Q: What does PBE+D3(BJ) give for ZrTiBr$_{3}$Cl$_{3}$ (P31m, No. 157) (+1% biaxial strain in the (0001) plane)?
A: The DOS near E$_{F}$ (about ±0.2 eV) is 0.538 states/eV per atom, the DOS spin polarization near E$_{F}$ is 80.42 %, the largest local magnetic moment (spin contribution) is 0.323 Bohr magnetons, the energy relative to the unstrained structure is 0.203 meV per atom and the ⟨σ$_{∥}$⟩ (tension positive) is 0.250 GPa.

Q: What does DFT-PBEsol give for Cd$_{2}$PI (R3m, No. 160) (-0.75% biaxial strain in the (0001) plane) (remark: without LO-TO splitting)?
A: The highest-frequency Γ mode without LO–TO splitting is 300 cm⁻¹.

Task: estimate the GFN1-xTB (tight binding) result for Ga3AlO6 (Cm).
Answer: average volume per atom 11 Å^3/atom

Task: estimate the GLLB-SC result for Ge3Si3N8 (Cc) (+3% biaxial strain in the (001) plane) (remark: doubtful).
Answer: directionally averaged hole effective mass (harmonic mean) 1.296 mₑ

Task: estimate the DFT (LDA) result for Cd$_{6}$S$_{3}$SeTe$_{2}$ (P3m1, No. 156) (+3% biaxial strain in the (11-20) plane, other dimensions held).
Answer: energy relative to the unstrained structure 17.64 meV per atom and ⟨σ$_{∥}$⟩ (tension positive) 3.329 GPa

Q: What does DFT-PBE give for CdSn2O5 (Cmcm) (remark: doubtful)?
A: The directionally averaged hole effective mass (harmonic mean) is 1.301 mₑ.

Task: estimate the DFT-r2SCAN result for Cs$_{4}$Co$_{3}$ZnF$_{12}$ (C2, No. 5).
Answer: net magnetization 0.5 μB/atom

In the lab, AuSb2 (Pa-3) shows a volume of 24.60 Å³/atom (diffraction).
Q: What does DFT-PBE give for AuSb$_{2}$ (Pa$\bar{3}$, No. 205)?
A: The average volume per atom is 26 Å^3/atom.

Task: estimate the PET-OMAD-S (machine-learned potential) result for BAl2PAs2 (Imm2).
Answer: E$_{f}$ -0.2 eV/atom

Q: What does GFN1-xTB (tight binding) give for RePt$_{9}$ (P$\bar{6}$m2, No. 187) (remark: doubtful: it relaxed to a cell whose proportions differ from the given one's by over 8%)?
A: The average volume per atom is 17 Å^3/atom.

Q: What does DFT-HSE06 give for ScOCl (P4/nmm, No. 129)?
A: The computed minimum direct band gap is 5.978 eV.

Q: What does DFT-PBEsol give for Na$_{2}$AuCuO$_{4}$ (Amm2, No. 38)?
A: The average volume per atom is 14 Å^3/atom.